Calculated properties

We ran AM05 on ZrCuAl2 [P4/mmm] and found that its calculated E_gap is 0.00 eV. We ran HSE06 on RbInS₂ [R3̄m] and found that its calculated E_gap is 2.82 eV. When YZnAsO [P4/nmm] is calculated with M06-HF, the calculated E_gap is 6.16 eV. When it is measured, the band gap is 1.9 eV (optical). When Mg2SeTe [R3m] is calculated with LDA+SOC, the calculated E_gap is 1.24 eV. We ran DD-RSH-CAM on LiNbO3-type zinc metatitanate [R3c] (uniaxial [11̄00] strain of +0.8%) and found that its calculated E_gap is 5.81 eV. Measurements on unstrained ZnTiO3 (R-3) find a band gap of 3.1 eV. When MnBiSbO₆ [P312] is calculated with LDA, the calculated E_gap is 0.00 eV. When Rb2S [P42/mnm] is calculated with r2SCAN+rVV10, the calculated E_gap is 1.39 eV. We ran HSE06 on PdGaSn [F-43m] and found that its calculated E_gap is 0.00 eV. When Ba₂ScAlO₅ [Imma] is calculated with PBEsol, the calculated E_gap is 3.18 eV. When TiRh₂In [Fm3̄m] is calculated with HISS, the calculated E_gap is 0.00 eV. We ran TASK on ilmenite-type zinc metastannate and found that its calculated E_gap is 3.13 eV. In the lab, it shows an optical gap of 3.7 eV (at an unstated temperature, by optical absorption). We ran HISS+SOC on W₂Nb [Cmcm] (-2.4% isotropic strain within the (100) plane) and found that its calculated E_gap is 0.00 eV. When LaAgAu₂ [I4/mmm] is calculated with HSE06, the calculated E_gap is 0.00 eV. We ran HLE16 on Pb₂STe [R3̄m] (2 GPa) and found that its calculated E_gap is 1.44 eV. We ran HSE06 on TaRhAu₂ [P4/mmm] (at the lattice parameters of TaRhNi₂) and found that its calculated E_gap is 0.00 eV. We ran HSE06 on Ti2HgBr4 [C2/m] and found that its calculated E_gap is 0.71 eV.